Relaxed structures from a DFT study of AlP (F-43m) with S on 6.25% of the P sites (1.5×10²¹ cm⁻³); periodic array of neutral dopants, at the undoped r2SCAN lattice

They can include metastable forms, forms that only their symmetry keeps from distorting, and reference structures, such as a clean host or a free molecule. Many lattices were held, and may come from another functional.

A doped cell (Al16P15S), relaxed in r2SCAN on the undoped crystal's lattice:
{"group": "I-43m", "cell": {"a": 10.957}, "sites": [["Al", "8c", 0.1286, 0.1286, 0.8714], ["Al", "24g", 0.1245, 0.3748, 0.6252], ["P", "6b", 0, 0, 0.5], ["P", "24g", 0.0009, 0.2495, 0.2495], ["S", "2a", 0, 0, 0]]}
